First-principles data

[PET-OMAD-S+D3(BJ) (machine-learned potential)] WMo2Se6 [P-6m2, no. 187], (0001)-plane biaxial strain: -3%: volume = 18 Å³ per atom
[PET-OMat-S+D3(BJ) (machine-learned potential)] C32H30O8S2 [P-1], at 1.5 GPa: volume = 9 Å³ per atom [experimental value: C32H30O8S2 (P-1) at ambient pressure: volume = 9.78 Å³/atom (100 K, diffraction)]
[PET-OMAD-S+D3(BJ) (machine-learned potential)] InSbSeTe2 [R3m, no. 160], pressure: 6 GPa: volume = 25 Å³ per atom
[r²SCAN] Pd2PtNi5 [Cmmm]: volume = 12 Å³ per atom
[PET-MAD-S 1.6+D3(BJ) (machine-learned potential)] Zn2In2S2Se3 [P-3m1]: volume = 23 Å³ per atom
[SOGGA] Ge3Sn2SeTe4 [Imm2, no. 44]: volume = 27 Å³ per atom
[MACE-MPA-0 (machine-learned potential)] VCo3 [P6_3/mmc, no. 194]: volume = 11 Å³ per atom [experimental value: VCo3 (P6/mmm): volume = 11.21 Å³/atom (diffraction)]
[r²SCAN] Rb2SrCaAsP [Pm, no. 6], uniaxial strain ∥ [100]: +3%: volume = 37 Å³ per atom
[r²SCAN] InGa4P4Sb [Imm2, no. 44], (001)-plane biaxial strain: -1%: volume = 22 Å³ per atom
[r²SCAN] NaRb2Ag3BiSb [R3m, no. 160]: volume = 35 Å³ per atom
[PBEsol] InGaTe2 [I4/mcm, no. 140]: volume = 29 Å³ per atom
[MACE-MPA-0 (machine-learned potential)] Pt2NiAuAl6 [P3m1, no. 156]: volume = 16 Å³ per atom
[HSE06] Ag4Au4Al [Cm, no. 8], (001)-plane biaxial strain: -1%: volume = 17 Å³ per atom
[r2SCAN+D3(BJ)] CuOF [Pna21]: volume = 11 Å³ per atom
[BEEF-vdW] C10H8N2 [P2_1/c, no. 14]: volume = 12 Å³ per atom [experimental value: volume = 10.67 Å³/atom (100 K, diffraction)]
[BEEF-vdW] Ti2SnS3Se3 [P3m1], -1% uniaxial strain along [1-100]: volume = 24 Å³ per atom